First-principles data

ordered Ge0.75Si0.25Te in Pmn21; r2SCAN+rVV10; formation enthalpy 0.04 eV/atom
Hf4YN6 in Cmcm; r2SCAN meta-GGA; theoretical energy band gap 0.00 eV
stannic oxide (SnO2) in Pbca; r2SCAN+rVV10; theoretical minimum direct band gap 2.07 eV; vs experiment: SnO2 (rutile, P42/mnm): band gap 3.8 eV (powder, UV-vis-NIR diffuse reflectance)
Pb3Se2S in Pmmn; r2SCAN+rVV10; formation enthalpy -0.67 eV/atom
Ir2Ba7O14 in P1; r2SCAN meta-GGA; mass density 6.04 g/cm3; energy of cohesion 5.08 eV/atom
Ba7Ca8ZnO32 in P1; PBE0; theoretical energy band gap 5.66 eV
MoLiO2 in Pmmn; r2SCAN+U; mass density 5.47 g/cm3
MoSn7Cd8Cu16Te24Se7Br in Cm; r2SCAN+rVV10 (remark: the magnetic order is undecided); net magnetization 0.05 μB per atom
Al3NiCo2 in P-3m1, (11-20) surface plane; RPBE; E_ad of C using RPBE 1.90 eV
AcTaO4 in P2/c; r2SCAN meta-GGA; atomic volume 14.8 Å³/atom
Ag6CaO8 in Fm-3m; r2SCAN meta-GGA; theoretical energy band gap 0.00 eV
WNbLiO6 in P-421m; r2SCAN meta-GGA; atomic volume 11.3 Å³/atom; vs experiment: volume 11.29 Å³/atom (diffraction)
Ta2Si2C5 in P-3m1; r2SCAN meta-GGA; atomic volume 10.9 Å³/atom
PtLaGe in I41md, (110) surface plane; DFT (PBEsol); surface energy γ 1.11 J/m²
Mo3Hf13N16 in R3m; r2SCAN meta-GGA; net magnetization 0.00 μB per atom
Cu5SbSiS7 in P1; r2SCAN meta-GGA; theoretical energy band gap 0.00 eV